DFT results

ordered Sn₀.₂₅Ge₀.₇₅Te in No. 160 | hybrid DFT (HSE06) | average volume per atom 29.2 Å³/atom
Mg2Zn6S5Se3 in P3m1 | DFT (PBEsol) (remark: without LO-TO splitting) | highest Γ-point phonon frequency 370 1/cm
titanium tungsten nitride Ti₂W₂N₃ in No. 139 | hybrid DFT (HSE06) | bulk elastic modulus 345 GPa
3R-NbSe₂ | rVV10 (remark: without LO-TO splitting) | highest Γ-point phonon frequency 266 1/cm
calcium molybdenum boride CaMoB₄ in No. 191 | hybrid DFT (HSE06) | D(E) averaged from about 0.2 eV below to about 0.2 eV above EF 0.182 states/eV per atom | Voigt–Reuss–Hill shear modulus 203.2 GPa | modulus of elasticity (Hill average) 458.5 GPa | elastic stiffness coefficient c11 541.3 GPa | elastic stiffness coefficient c12 40.90 GPa | elastic stiffness coefficient c13 79.38 GPa
CsKCd₂SPo₂ in No. 8, +1.2% biaxial strain in the (001) plane | DFT (PBEsol) (remark: without LO-TO splitting) | highest Γ-point phonon frequency 305 1/cm
tin tantalum niobium oxide Sn₂TaNbO₇ in No. 8, +2% uniaxial strain along [001] | DFT (PBEsol) | average volume per atom 13.9 Å³/atom
HfNb₂ intermetallic in No. 63 | DFT-LDA | D(E) averaged from about 0.2 eV below to about 0.2 eV above EF 1.334 states/eV per atom
gold phosphide Au₃P₂ in No. 115 | DFT (r2SCAN) | density 11.91 g/cc | mean distance to the closest neighbouring atom 2.557 Å | cell parameter a 3.738 Å | c-axis length 6.515 Å | average distance from the Au site to its first coordination shell 2.636 Å
FePd₂Pt intermetallic in No. 123 | TASK | calculated band gap 0.00 eV
cubic Laves phase YbCo₂ | SOGGA (remark: 4f moments left out) | D(E) averaged from about 0.2 eV below to about 0.2 eV above EF 1.468 states/eV per atom | spin polarization ratio near the Fermi energy -56.42 % | largest single-site spin moment (m_max) 0.972 Bohr magnetons
Cs₂Rb₂AuI₂Br in No. 65 | DFT (r2SCAN) | mean interatomic distance between iodine and its 6 nearest neighbouring atoms 3.697 Å
Nb₃Mo₃RuIr intermetallic in No. 25 | hybrid DFT (HSE06) | E_f -0.22 eV/atom
Ca3AlO4F in I4/mcm | AK13 (remark: doubtful) | electron band mass 1.73 m_e
Ca₂GeO₄ in No. 55 | DFT (PBEsol) | electron band mass 0.39 m_e
nickel boride NiB₂ in No. 194 | hybrid DFT (HSE06) | calculated band gap 0.00 eV
Al7P2N3Sb2 in R3m | hybrid DFT (HSE06) | calculated band gap 0.00 eV
calcium scandium nitride CaSc₃N in No. 221 | PET-OMat-S (machine-learned potential) | average volume per atom 20.6 Å³/atom
ordered Ta₀.₅Nb₀.₅Au₄ in No. 65 | DFT (PBEsol) (remark: doubtful: it relaxed to a cell whose proportions differ from the given one's by over 8%) | E_f -0.10 eV/atom
hcp Pb in No. 194, started as hcp | DFT (PBEsol) (remark: doubtful) | total energy with respect to the face-centered cubic phase 5.85 meV/atom
GdSnO in P4/nmm | hybrid DFT (HSE06) | bulk elastic modulus 72 GPa
MnFe2 in Cmcm, -2.4% biaxial strain in the (100) plane | DFT (r2SCAN) | average volume per atom 9.7 Å³/atom
F in No. 12 | r²SCAN-L | calculated band gap 2.95 eV
anatase (TiO₂) | optB88-vdW | average volume per atom 11.6 Å³/atom; vs experimental value: volume 12.01 Å³/atom (diffraction)